Compound	Symmetry	Case	lab value	Functional	Remark	Average volume per atom [A^3/atom]
Sn2Ge3SSe4	R3m	-1.2% biaxial strain in the (10-10) plane	-	DFT-r2SCAN	-	24.5
C14H10	#4	at 6 GPa	C14H10 (P21) at ambient pressure: volume = 10.09 Å³/atom (diffraction)	HSE06+D3(BJ)	doubtful: the cell isn't fully relaxed	7.5